First-principles data

## MgCuO₂ [R3̄m]
PBE+U results
remark: doubtful: it includes the strain energy of another functional's geometry
total-energy difference E − E_Pm: 12.08 meV atom⁻¹

## monoclinic ZrTi$_{2}$GeO$_{8}$ [P2], +1.5% uniaxial strain along [010]
GGA-PBE results
conduction-band effective mass: 1.09 m_e

## monoclinic TaNb$_{2}$AsO$_{10}$ [Pm], -2% uniaxial strain along [010]
PET-OMAD-S (machine-learned potential) results
V/N: 13.2 Å3/atom

## orthorhombic ordered Ni$_{2}$Ge$_{0.5}$Si$_{0.5}$ [Pmn2$_{1}$]
LAK results
remark: doubtful: it includes the strain energy of another functional's geometry
E$_{form}$: -0.27 eV per atom

## Al$_{2}$LuO$_{6}$Y [P$\bar{3}$m1], +2.4% [0001] uniaxial strain
HSE06@PBE results
computed VBM–CBM gap: 5.41 eV

## β-copper(I) chloride, -1.6% uniaxial strain along [1-100]
r2SCAN+D3(BJ) results
V/N: 18.8 Å3/atom
measured: unstrained CuCl (P63mc): volume = 21.25 Å³/atom (diffraction)

## orthorhombic Cd$_{3}$SSe$_{2}$ [Imm2]
GGA-PBEsol results
E$_{form}$: -0.58 eV per atom

## trigonal W$_{2}$SSe$_{2}$Te [P3m1], P3m1 order with 0% unlike pairs
r2SCAN+D3(BJ) results
a-axis lattice constant: 3.321 angstrom
unit-cell edge length c: 13.15 angstrom
mass per unit volume: 9.056 g/cc
mean NN distance: 2.526 angstrom